PtCoFe₂ (Cmcm, no. 63), shear strain of +3% between the [010] and [100] directions
functional: DFT-PBEsol
density of states within about 0.2 eV of the Fermi level: 0.821 states/eV per atom
spin polarisation near the Fermi level: -52.34 %
largest spin moment on one atom: 2.673 μB
energy relative to the unstrained cell: 3.714 meV/atom
shear stress: 3.283 GPa

CdMgTe₂ (P4̄m2, no. 115)
functional: LAK
volume: 36.0 Å³ per atom

Ti₃ZrO₈ (Cmmm, no. 65), shear strain of +1.5% between the [100] and [010] directions
functional: GFN1-xTB (tight binding)
remark: without LO-TO splitting
highest zone-center phonon frequency: 683 cm⁻¹

ZnCd₂Se₃ (P3m1, no. 156)
functional: GW (G₀W₀@PBE)
computed smallest direct gap: 1.112 eV
observed: ZnCd2Se3 (alloy, P63mc): band gap = 1.99 eV (295 K, photoluminescence)

Bi₂Mg₂Ba (P3̄m1, no. 164), uniaxially strained by +2.4% along [0001], zero transverse strain
functional: PET-OMat-S (machine-learned potential)
lowest optical phonon at the zone centre (negative if imaginary): 45.57 cm⁻¹

MnPS3, sheet, on the lattice of MnPSe3
functional: HSEsol
net magnetic moment: 1.00 μB per atom

NbZr₂HfO₈ (P4̄m2, no. 115)
functional: DFT-PBE
formation energy: -3.14 eV per atom

In₃AlP₄ (P4̄3m, no. 215)
functional: optB88-vdW
mean electron effective mass: 0.10 electron masses

Mn2Ni2N (Cmmm), at 6 GPa
functional: DFT-PBE
lattice constant a: 6.004 Å
lattice constant b: 6.327 Å
lattice constant c: 2.734 Å
density: 7.716 g/cm³
mean distance to the nearest neighbour: 1.916 Å
shortest distance from Ni to its first shell of neighbours: 1.914 Å

GaInPSb (R3m, no. 160), fixed InGaAsSb cell
functional: PET-OMat-S (machine-learned potential)
remark: without LO-TO splitting
highest zone-center phonon frequency: 293 cm⁻¹

AlInO₃ (R3̄c, no. 167)
functional: DFT-PBEsol
volume: 10.0 Å³ per atom

WMo₃S₈ (Imm2, no. 44)
functional: GFN1-xTB (tight binding)
remark: doubtful: it relaxed to a cell whose proportions differ from the given one's by over 8%
computed smallest direct gap: 1.249 eV

LiH (Fm3̄m, no. 225), (001)-plane biaxial strain: +1%
functional: GLLB-SC
computed smallest direct gap: 6.257 eV

LaSi₂TaO₈ (I4̄m2, no. 119)
functional: DFT-PBE
volume: 12.1 Å³ per atom

wurtzite AlP
functional: HSE06@PBE
computed band gap: 2.68 eV
observed: AlP (F-43m): band gap = 2.45 eV (300 K, indirect absorption edge)

cubic Rh₂CuO₄, +1.5% uniaxial deformation along [110]
functional: AM05
computed band gap: 0.00 eV

Pt₄TaS₁₀ (C2/m, no. 12), (100)-plane biaxial strain: -2%
functional: GFN1-xTB (tight binding)
computed band gap: 0.00 eV

MgSiN₂ (P3m1, no. 156)
functional: DFT-PBE
lowest optical phonon at the zone centre (negative if imaginary): 207.7 cm⁻¹

Co₄NbTi (F4̄3m, no. 216), (001)-plane biaxial strain: +0.75%
functional: DFT-PBE
density of states within about 0.2 eV of the Fermi level: 1.473 states/eV per atom
spin polarisation near the Fermi level: -12.94 %
largest spin moment on one atom: 0.434 μB
energy relative to the unstrained cell: 1.450 meV/atom
mean in-plane stress, positive in tension: 2.556 GPa

zinc-blende BeSe (F-43m), +2% uniaxial strain along [110], other dimensions held
functional: MS2
energy relative to the unstrained cell: 3.325 meV/atom
uniaxial stress, positive in tension: 3.206 GPa

spinel Ga₂ZnO₄ (Fd3̄m, no. 227)
functional: DFT-PBE
computed smallest direct gap: 2.525 eV

In₂TeSe, two-dimensional (2D) nanosheet, in-plane uniaxial ε = +2%, ⊥ shortest lattice translation
functional: DFT-PBEsol
remark: doubtful
electron affinity: 4.26 eV

Pd₂SrSi₂ (I4/mmm, no. 139)
functional: DFT-r2SCAN
volume: 18.5 Å³ per atom

HgPbSSe (P3m1, no. 156), P = 2 GPa
functional: SevenNet-l3i5 (machine-learned potential)
volume: 32.0 Å³ per atom

Zn₅CdS₃Se₃ (P3m1, no. 156)
functional: Stillinger-Weber (force field)
lowest optical phonon at the zone centre (negative if imaginary): 42.76 cm⁻¹

AlPt (R3̄m, no. 166)
functional: DFT (LDA)
density of states within about 0.2 eV of the Fermi level: 0.265 states/eV per atom
mean Fermi velocity: 9.808 10⁵ m/s
energy relative to the P213 structure: 262.1 meV/atom

Al₂ScN₃ (P3m1, no. 156), (0001)-plane biaxial strain: +2%
functional: DFT-PBEsol
lattice constant a: 3.257 Å
lattice constant c: 7.874 Å
density: 3.236 g/cm³
mean distance to the nearest neighbour: 1.933 Å
shortest distance from N to its first shell of neighbours: 1.894 Å
longest distance from N to its first shell of neighbours: 2.128 Å

L12 NiAu3 (Pm-3m), +1.5% uniaxial strain along [110]
functional: MACE-MPA-0 (machine-learned potential)
energy relative to the unstrained cell: 1.004 meV/atom
uniaxial stress, positive in tension: 1.241 GPa

Cu₃Rh (Cmmm, no. 65), (001)-plane biaxial strain: +1.5%
functional: PET-OMAD-S (machine-learned potential)
volume: 12.2 Å³ per atom

ScAlO3 (R3c), -2.4% uniaxial strain along [0001]
functional: RPBE
volume: 10.0 Å³ per atom
observed: unstrained ScAlO3 (Pnma): volume = 9.30 Å³/atom (diffraction)

NiRuCoSi₆ (P3m1, no. 156)
functional: revTPSS
computed band gap: 0.00 eV

AsTaO₂Se₂ (Cmmm, no. 65)
functional: DFT (LDA)
remark: doubtful: it includes the strain energy of another functional's geometry
formation energy: -1.16 eV per atom